Crystal  Space group  Theory  V/N [Å³/atom]  experimental value
Mg₃Al₂Si₃O₁₂  Ia-3d, no. 230  RPBE  9.9  volume 9.40 Å³/atom (diffraction)
CuCd(SeO₃)₂  P2₁/c, no. 14  r²SCAN+D4  14.0  volume 14.13 Å³/atom (293 K, diffraction)
tin hypothiodiphosphate (Sn₂P₂S₆)  Pc, no. 7  GGA-PBE  25.4  volume 22.86 Å³/atom (diffraction)
cubic Laves phase PrPt₂  -  AM05  19.1  volume 19.09 Å³/atom (diffraction)
Rb(H2SeO3)(HSeO3)  P212121  r²SCAN+D3  13.4  volume 13.74 Å³/atom (diffraction)
Sc₅Ge₃  P6₃/mcm, no. 193  rev-vdW-DF2  19.9  -
alpha-lanthanum(III) sulfide  -  revTPSS  24.9  volume 25.78 Å³/atom (diffraction)
ScMn₂ Laves phase  -  BEEF-vdW  14.9  -
c-boron arsenide  -  optB88-vdW  13.9  volume 13.63 Å³/atom (diffraction)
zinc blende magnesium sulphide  -  LDA  21.9  MgS (Fm-3m): volume 17.61 Å³/atom (diffraction)
potassium disilicate (K₂Si₂O₅)  Cc, no. 9  AM05  15.8  volume 15.15 Å³/atom (150 K, diffraction)
gadolinium monosilicide (GdSi)  Pnma, no. 62  AM05  21.6  volume 22.12 Å³/atom (diffraction)
GdScS₃  Pnma, no. 62  B3LYP  22.4  volume 21.24 Å³/atom (diffraction)
divanadium carbide (V₂C)  Pbcn, no. 60  vdW-DF-cx  10.7  volume 10.99 Å³/atom (diffraction)
cobalt phosphorus trisulfide (CoPS₃)  C2/m, no. 12  vdW-DF2  20.0  -
NaGe₃P₃  Pmc2₁, no. 26  AM05  22.7  volume 22.51 Å³/atom (93 K, diffraction)
KBaB₅O₉  P2₁/c, no. 14  LAK  12.4  volume 12.29 Å³/atom (296 K, diffraction)
AuTeI  P2₁/c, no. 14  LDA  30.6  volume 32.36 Å³/atom (diffraction)
RbPSe₆  Pca2₁, no. 29  r²SCAN  30.6  volume 28.92 Å³/atom (293 K, diffraction)
chalcopyrite LiGaTe2  I-42d  RPBE  32.2  -
NiSO₄·H₂O  C2/c, no. 15  revPBE  10.4  volume 9.53 Å³/atom (diffraction)
Fe2(SeO3)3  P63/m  PBE+U  15.4  volume 14.04 Å³/atom (293 K, diffraction)
RhGa₃  P4₂/mnm, no. 136  r²SCAN-L  18.0  RhGa3 (Cmc21): volume 15.56 Å³/atom (diffraction)
K₂Ce(PO₄)₂  I4₁/amd, no. 141  revTPSS  16.3  volume 15.86 Å³/atom (diffraction)